DFT results

InMgTlI$_2$Br$_4$ (C2), fixed TlCdInI$_2$Br$_4$ cell by HSE06 -> calculated lowest direct bandgap 3.281 eV
CdHgZn2Te4 (I-4) by HISS -> calculated lowest direct bandgap 1.681 eV
Sn$_2$Cd$_2$SSe$_3$ (P3m1) by HSE06 -> calculated lowest direct bandgap 1.498 eV
PdPbS4 (C2/m), on the lattice of PdSnS4 by HSE06+D3(BJ) -> calculated lowest direct bandgap 1.367 eV
calcium gold arsenide (Ca$_2$AuAs) (R3m), fixed Ba$_2$AuAs cell by PBEsol -> calculated lowest direct bandgap 1.217 eV
lithium rhodium selenide (LiRhSe$_2$) (R3m) by HSEsol -> calculated lowest direct bandgap 1.984 eV
Cu2Hg2Sc2TeS5 (P1) by HSE06 -> calculated lowest direct bandgap 1.562 eV
rubidium thallium tantalum selenide (Rb$_2$TlTaSe$_4$) (I$\bar{4}$2m) by DD-r²SCANH -> calculated lowest direct bandgap 3.846 eV
strontium calcium oxide (SrCaO$_2$) (P4/mmm) by MN12-SX -> calculated lowest direct bandgap 4.909 eV
Al$_2$Zn$_3$S$_5$Se (R3), (0001)-plane biaxial strain: -1% by RS-DDH -> calculated lowest direct bandgap 3.871 eV
gray selenium, +1.5% axial strain in the [1$\bar{1}$00] direction by optB88-vdW (remark: doubtful: it relaxed to a cell whose proportions differ from the given one's by over 8%) -> calculated lowest direct bandgap 0.732 eV; vs experimental value: unstrained Se (P3221): smallest direct gap 1.95 eV (at an unstated temperature)
scandium indium sulfide (ScInS$_2$) (R$\bar{3}$m), (0001)-plane biaxial strain: -1% by TASK -> calculated lowest direct bandgap 2.046 eV
Ba$_2$SeH$_2$ (P$\bar{3}$m1), fixed Sr$_2$SeH$_2$ cell by r²SCAN+D4 -> calculated lowest direct bandgap 2.090 eV
CdInPSe (R3m), on the lattice of CdInPS by HSE06 -> calculated lowest direct bandgap 1.620 eV
SiBiSe$_3$ (R$\bar{3}$) by BEEF-vdW -> calculated lowest direct bandgap 1.077 eV
Ba2AuSb (Fm-3m) by HISS+SOC -> calculated lowest direct bandgap 1.195 eV
SnSiO$_4$ (I$\bar{4}$), -3.6% axial strain in the [100] direction by r²SCAN -> calculated lowest direct bandgap 4.173 eV
LiO (lithium peroxide) (C2/m), -2.4% axial strain in the [010] direction by LDA -> calculated lowest direct bandgap 2.928 eV; vs experimental value: unstrained LiO (P63/mmc): optical gap 3.0 eV (powder, 295 K, UV/Vis diffuse reflectance)
Zr$_4$SSe$_7$ (P3m1) by r²SCAN+D3(BJ) -> calculated lowest direct bandgap 1.218 eV
P$_2$Se (P2$_1$/m) by revM11 -> calculated lowest direct bandgap 4.790 eV
Cd3ZnSe4 (P3m1), on the lattice of Cd3ZnS4 by LMBJ -> calculated lowest direct bandgap 2.290 eV
sodium barium arsenide (NaBaAs) (F$\bar{4}$3m) by PBEsol+SOC -> calculated lowest direct bandgap 1.403 eV
aluminum gallium antimonide (Al$_2$GaSb$_3$) (R3) by rev-vdW-DF2 -> calculated lowest direct bandgap 0.402 eV
beryllium zinc cadmium sulfide (BeZn$_2$CdS$_4$) (P$\bar{4}$2m), fixed BeZn$_2$CdSe$_4$ cell by HSE06 -> calculated lowest direct bandgap 2.703 eV